Simulation summary

Q: What does PBEsol give for In$_3$AlN$_4$ [Pm]?
A: The mean atomic volume is 14.1 Å³ per atom.

Q: What does r²SCAN give for Hf$_3$LiAl$_2$ [P4/mmm] (remark: without LO-TO splitting)?
A: The ω$_{max}$(Γ) is 382 1/cm.

Q: What does PBEsol give for La$_3$YO [Pm-3m] (at 2 GPa) (remark: without LO-TO splitting)?
A: The ω$_{max}$(Γ) is 316 1/cm.

Task: estimate the HISS result for MgGe$_2$I$_6$ [C2/m].
Answer: computed E$_g$^dir 3.262 eV

Q: What does PET-MAD-S 1.6 (machine-learned potential) give for LaYAgAl [P4mm]?
A: The frequency of the lowest Γ-point optical mode (negative values denote imaginary frequencies) is 79.37 1/cm.

Q: What does HSE06 give for Pt$_2$AgZn [P4/mmm] (remark: doubtful)?
A: The average electron speed at the Fermi level is 11.65 10⁵ m/s.

Q: What does PBEsol give for K$_3$Ta$_2$NbO$_9$ [P-3m1]?
A: The enthalpy of formation is -2.69 eV atom⁻¹.

Q: What does PBEsol give for Mg3Rh2Au [Cmmm]?
A: The enthalpy of formation is -0.51 eV atom⁻¹.

Q: What does PBEsol give for TaGe2 [I4/mmm]?
A: The DOS near E$_F$ (about ±0.2 eV) is 0.273 states/eV per atom and the average electron speed at the Fermi level is 7.889 10⁵ m/s.

Task: estimate the PBEsol result for Cd$_4$Zn$_4$S$_5$Se$_3$ [P3m1].
Answer: θ$_D$^el 243.4 K

Q: What does AM05 give for HfSnO4 [Pmn21]?
A: The computed E$_g$^dir is 1.335 eV.

Task: estimate the HSE06 result for Rb$_3$TaSe$_2$Po$_2$ [Fmm2].
Answer: computed E$_g$^dir 2.123 eV

Q: What does PBEsol give for Ba$_2$CaO$_3$ [C2/c]?
A: The mean atomic volume is 19.8 Å³ per atom.

Q: What does PBEsol give for magnetite (Fe$_3$O$_4$) [Fd-3m]?
A: The DOS near E$_F$ (about ±0.4 eV) is 0.861 states/eV per atom, the spin polarisation in the vicinity of the Fermi level is -94.01 % and the maximum local spin moment is 3.148 μ_B.
When it is measured, the ordered moment is 3.82 μB (single crystal, for Fe, 298 K, A (tetrahedral) site, 1.2% Ti, room temperature uncertain).

Task: estimate the SCAN result for MgSn$_2$S$_3$ [P-3m1] (remark: doubtful: the gap is so narrow that the bands may be crossed or inverted).
Answer: computed bandgap 0.07 eV

Q: What does HISS give for Tl3VSe4 [I-43m]?
A: The computed bandgap is 2.66 eV.

Task: estimate the rVV10 result for SrPdTe [F-43m] (on the lattice of CaPdTe).
Answer: frequency of the lowest Γ-point optical mode (negative values denote imaginary frequencies) 106.2 1/cm

Task: estimate the HSE06 result for BaInGe [P3m1].
Answer: computed bandgap 0.00 eV

Task: estimate the r2SCAN+SOC result for C54 TiGe$_2$ (+0.5% biaxial strain in the (001) plane).
Answer: mean atomic volume 16.0 Å³ per atom
In experiments on unstrained TiGe2 (Fddd), the volume is 15.97 Å³/atom (diffraction).

Task: estimate the PBEsol result for Cu$_2$PdZn$_3$ [P4/mmm].
Answer: frequency of the lowest Γ-point optical mode (negative values denote imaginary frequencies) 102.3 1/cm

Task: estimate the HSE06+D3 result for Sr2CdCl6 [P-31m] (at 1.5 GPa).
Answer: frequency of the lowest Γ-point optical mode (negative values denote imaginary frequencies) -40.03 1/cm

Q: What does PBEsol give for Ba$_5$Se$_4$Te [Immm]?
A: The mean atomic volume is 36.4 Å³ per atom.

Q: What does PBEsol give for LiScRhSb [F-43m] (remark: without LO-TO splitting)?
A: The ω$_{max}$(Γ) is 379 1/cm.

Task: estimate the MACE-MPA-0 (machine-learned potential) result for MgFeO4 [Pnc2].
Answer: frequency of the lowest Γ-point optical mode (negative values denote imaginary frequencies) 115.6 1/cm